DFT results

Formula; Method; Isotropic shear modulus [GPa]; Isotropic Young's modulus [GPa]; Isotropic Poisson's ratio; Elastic constant C11 [GPa]; Elastic constant C12 [GPa]; Elastic constant C13 [GPa]; experiment
MgAgAs-type HfNiSn; HSEsol; 92.5; 230; 0.241; 283; 80.8; 80.8; shear modulus 65.9 GPa (half-Heusler, isotropic polycrystal, printed as c44, RUS), Young's modulus 161.1 GPa (half-Heusler, polycrystal, RUS), Poisson's ratio 0.223 (half-Heusler, polycrystal, RUS)
Nb4AlC3 MAX phase; HSE06; 164; 400; 0.220; 471; 134; 141; shear modulus 127 GPa (413 MAX phase), Young's modulus 306 GPa, Poisson's ratio 0.2 (413 MAX phase)